copper(I) perrhenate in I41cd, #110 by MACE-MPA-0+D3(BJ) (machine-learned potential) -> incompressibility 41 GPa [measured: bulk modulus 26 GPa (295 K, synchrotron X-ray diffraction in a diamond anvil cell with helium)]